DFT results

PdAlO2 in #166, (01-12)-oriented surface, slab: large by r²SCAN → Ead of F using r²SCAN -0.33 eV
ZnBrCl in #24 by r²SCAN → atomic volume 28.3 Å^3/atom
Sn3O2F2 in #36 by r2SCAN+rVV10 → compression modulus 27 GPa
V2W10N13 in P4/mbm by r²SCAN → calculated density 12.80 g/cm^3, E_compound − E_competing phases 65 meV per atom, atomisation energy per atom 6.62 eV/atom, D(EF) 0.21 per eV per atom
B20 AuBe by r²SCAN → calculated density 13.29 g/cm^3, atomisation energy per atom 3.74 eV/atom, D(EF) 0.268 per eV per atom
Nb2Se3 in P-62c by r2SCAN+rVV10 → atomic volume 20.7 Å^3/atom [observed: Nb2Se3 (P21/m): volume 20.02 Å³/atom (diffraction)]
CsHfZrTi4GaSi9Te2 in #25 by r2SCAN+rVV10 → calculated density 5.68 g/cm^3, E_compound − E_competing phases 64 meV per atom, atomisation energy per atom 5.13 eV/atom, D(EF) 0.23 per eV per atom
Li2Mg3ZrO6 in #70 by HSE → net magnetization 0.00 Bohr magnetons per atom
Zr3Si4Se in Pmmn by r²SCAN → compression modulus 124 GPa
Sc3Ti3C5 in #8 by GGA-PBEsol (remark: the magnetic order is undecided) → net magnetization 0.07 Bohr magnetons per atom
Mg9PtAu8Sn5Ge4 in I-4m2 by r²SCAN → heat of formation -0.44 eV/atom
CsKSe2 in #59, (011)-oriented surface by r2SCAN+rVV10 (remark: about 0.4 eV more on a face of like energy) → semilocal EA 2.15 eV, semilocal ionisation potential IP = E_vac − EV 3.57 eV